Calculated properties

Ta3WSe8 in No. 44; PBE+D3(BJ) (remark: doubtful); density of states within about 0.4 eV of the Fermi level: 0.559 states/eV per atom
Li2NiW2O8 in P-1, -1.5% biaxial strain in the (010) plane; MACE-MPA-0 (machine-learned potential); volume: 11 Å³ per atom [measured: unstrained Li2NiW2O8 (P-1): volume 10.34 Å³/atom (diffraction)]
PtNiGeSi in No. 26, -0.5% equibiaxial strain in (001); GGA-PBEsol; volume: 14 Å³ per atom
ZnSnO3 in C2/m, +3.6% uniaxial strain along [010]; rigid-ion Morse (force field); volume: 12 Å³ per atom
ordered RuGe0.25Si0.75 in No. 146; LDA; volume: 13 Å³ per atom
WCoNiPdSi8 in No. 160; PET-OMat-S (machine-learned potential); shear modulus (Hill average): 49.93 GPa; Young's modulus (Hill average): 134.7 GPa; elastic constant C11: 205.1 GPa; elastic constant C12: 131.3 GPa; elastic constant C13: 103.9 GPa; elastic constant C33: 250.9 GPa
Ta2W2Mo in No. 42, uniaxial [001] strain of -0.8%; MACE-MPA-0 (machine-learned potential); volume: 17 Å³ per atom
NaTaSO2 in No. 123; MACE-MPA-0+D3(BJ) (machine-learned potential) (remark: without LO-TO splitting); top optical phonon: 497 cm⁻¹
ScSbO3 in R3m; LDA; computed band gap: 3.2 eV
Hf2Sn3O10 in Cmmm; GGA-PBE; lowest optical phonon at the zone centre (negative if imaginary): 59.51 cm⁻¹
HfTe2 in No. 164, uniaxial [0001] strain of +2.4%; r²SCAN; density of states within about 0.2 eV of the Fermi level: 0.230 states/eV per atom; mean Fermi velocity: 4.838 10⁵ m/s
HfZr2TiO8 in P-4m2; GGA-PBEsol (remark: doubtful); hole mass (harmonic mean over directions): 1.559 m_e